Computed values

Calculations on ordered Mg0.2Zn0.8Se [I-4m2] (lattice fixed to that of MgZn4S5) with GGA-PBEsol yield a theoretical min. direct gap of 2.035 eV.
With DD-r²SCANH, we obtain for KrCl2 [P42/mnm] a theoretical min. direct gap of 7.768 eV.
With GW (G₀W₀@PBEsol), we obtain for Rb2PdF2Br2 [Pmm2] (lattice fixed to that of Rb2PdF2Cl2) a theoretical min. direct gap of 3.613 eV.
Calculations on CsRbSn2O3 [R-3m] with HSE yield a theoretical min. direct gap of 1.831 eV.
With vdW-DF2, we obtain for CaS3 [Aea2] (ε_biax = -2.25% in the (001) plane, all other strains zero) a theoretical min. direct gap of 0.855 eV.
Calculations on CsSrGaCl6 [P312] with HSE yield a theoretical min. direct gap of 5.207 eV.
With HSE, we obtain for LuAs2P [Pm] (remark: doubtful) a theoretical min. direct gap of 0.534 eV.
In the lab, YCuOSe (tetragonal, P4/nmm) at ambient pressure shows an optical gap of 2.58 eV (powder, direct, diffuse reflection). With DFT-LDA, we obtain for YCuOSe [P4/nmm] (at a pressure of 5 GPa) (remark: doubtful: the result may owe much to the strain of another method's geometry) a theoretical min. direct gap of 1.343 eV.
When Mg0.75Cd0.25Te (alloy, F-43m) is measured, the band gap is 2.8 eV (film). Calculations on ordered Mg0.75Cd0.25Te [P-43m] (-1.5% axial strain along [111] at fixed cross-section) with SCAN yield a theoretical min. direct gap of 2.268 eV.
With WC, we obtain for KSrSb [P4/nmm] a theoretical min. direct gap of 1.150 eV.
With M08-HX, we obtain for GaAl3SbAs3 [R3m] (-3.6% axial strain along [1-100] at fixed cross-section) a theoretical min. direct gap of 3.732 eV.
Calculations on RbLa2TlSe4 [P-6m2] with HSE yield a theoretical min. direct gap of 3.237 eV.
Calculations on FrYTe2 [P63/mmc] with HSE yield a theoretical min. direct gap of 2.502 eV.
Calculations on InNbO3 [R3m] with HSE yield a theoretical min. direct gap of 1.721 eV.
Calculations on ZnHgTi2O6 [R3] ([0001] axis strained uniaxially by +2.4%) with HSE yield a theoretical min. direct gap of 3.967 eV.
Calculations on NaLiHfF6 [P312] with HSE yield a theoretical min. direct gap of 10.12 eV.
Calculations on Cd3Hg2Zn3S8 [P3m1] (at 3 GPa) with DFT-LDA yield a theoretical min. direct gap of 0.747 eV.
Calculations on Cs2GaCl5 [I4mm] with DD-r²SCANH yield a theoretical min. direct gap of 7.182 eV.
With HSE12, we obtain for Pb5HgS6 [P-3m1] a theoretical min. direct gap of 1.142 eV.
Experiment gives InP (P63mc) a band gap of 1.42 eV (nanostructure, 300 K, photoluminescence). With GW (G₀W₀@r²SCAN), we obtain for wurtzite InP [P63mc] a theoretical min. direct gap of 1.433 eV.
Calculations on MgHgS2 [P3m1] (+2.25% uniaxial strain along [1-100], other dimensions held) with GGA-PBEsol yield a theoretical min. direct gap of 0.487 eV.
Calculations on SnGeO4 [I-4m2] (at 10 GPa) with DSH yield a theoretical min. direct gap of 5.727 eV.
With TPSSh, we obtain for ordered In0.5Al0.5Sb [P-4m2] (ε_biax = +2% in the (001) plane, all other strains zero) a theoretical min. direct gap of 0.914 eV.
Calculations on Cs2RbCl3 [P-3m1] with r²SCAN yield a theoretical min. direct gap of 5.489 eV.